First-principles data

Crystal & Space group & Case & Theory & Remark & Calculated E$_{gap}$ [eV] & experimental value \\
\hline
γ-Si3N4 & Fd-3m & +1.5% uniaxial strain along [111] & DD-r²SCANH & - & 5.26 & unstrained Si3N4 (c (cubic), Fd-3m): band gap 4.8 eV \\
Ge1 Ni5 & #65 & - & rev-vdW-DF2 & - & 0.00 & - \\
Ag1 Sn3 & #166 & - & HSE06 & - & 0.00 & - \\
RuAl & P213 & - & r²SCAN+SOC & - & 0.00 & RuAl (Pm-3m): band gap 0 eV (metallic, no gap) \\
Fe1 O2 & #102 & -0.8% [100] uniaxial strain & PBE0 & - & 1.98 & - \\
WTa3Se4Te4 & P3m1 & - & SCAN+rVV10 & - & 0.00 & - \\
Ga1 O1 & #44 & -1% [010] uniaxial strain & HSE06 & - & 2.83 & - \\
C3 Ca3 Se1 & #65 & +0.5% [010] uniaxial strain & PBEsol & - & 0.33 & - \\
Ag1 Au1 Cs2 S4 Ti1 & #21 & - & PBEsol & - & 1.27 & - \\
VMo3 & P4/mmm & - & HSE06 & - & 0.00 & - \\
Al2 Ga1 In1 N4 & #111 & - & DSH & - & 3.50 & - \\
In1 N4 Sc2 Y1 & #10 & - & WC & - & 0.72 & - \\
I6 Mg1 Pb2 & #12 & - & r²SCAN+rVV10 & - & 2.81 & - \\
Al2 In4 P3 Sb3 & #156 & +1.6% [11$\bar{2}$0] uniaxial strain, lateral dimensions fixed & sX-LDA & - & 0.00 & - \\
Ag1 Cl6 Rb1 Sn1 & #149 & - & DSH & - & 5.90 & - \\
Tl2O2ClI & Pmm2 & +2.4% biaxial strain in the (001) plane & HSE06+D3(BJ) & - & 0.71 & - \\
Pb2 S1 Se2 Sn1 & #164 & under biaxial strain of +1% in the (10$\bar{1}$0) plane & BEEF-vdW & - & 0.26 & - \\
monoclinic Cu$_{2}$GeS$_{3}$ & - & - & PBEsol & doubtful: the gap is so narrow that the bands may be crossed or inverted & 0.13 & band gap 1.59 eV (exciton photoluminescence) \\
Cu1 Ga1 Hg2 S4 & #121 & - & HSE06 & - & 1.11 & - \\
Co1 Lu2 Mg1 O6 & #148 & - & r²SCAN+rVV10 & - & 0.67 & - \\
La2GaTe & R-3m & - & LDA & - & 0.00 & - \\
infinite-layer SrCuO$_{2}$ & #123 & - & r²SCAN+D3(BJ) & - & 0.00 & SrCuO2 (Cmcm): band gap 1.42 eV (single crystal, 300 K, polarized absorption) \\
1T-HfSe$_{2}$ & - & -1.5% [11$\bar{2}$0] uniaxial strain & HSE06+D3(BJ) & - & 0.96 & unstrained HfSe2 (P-3m1): band gap 1.1 eV \\
Sn4 Sr1 Y1 & #119 & - & HSE06 & - & 0.00 & - \\
La2 O5 Se2 Zr2 & #139 & at 6 GPa & v2-sregTM & - & 1.87 & - \\
Br5 Cl1 Hg4 I2 & #42 & - & r²SCAN+D4 & - & 1.31 & - \\
Al2 As3 Ga1 & #20 & - & PBEsol+D3(BJ) & - & 1.29 & - \\
TaMnCoGa & F-43m & - & LDA & - & 0.00 & - \\
Cd1 Mg1 O3 Zn1 & #160 & - & r2SCAN & - & 1.04 & - \\
C1 Co2 Fe1 Sc1 & #123 & - & LDA & - & 0.00 & - \\
C16 RhZr$_{2}$ & - & - & HSEsol & - & 0.00 & band gap 0 eV (a metal, no gap) \\
In2Ga2AlP5 & Imm2 & - & r²SCANh & - & 2.33 & - \\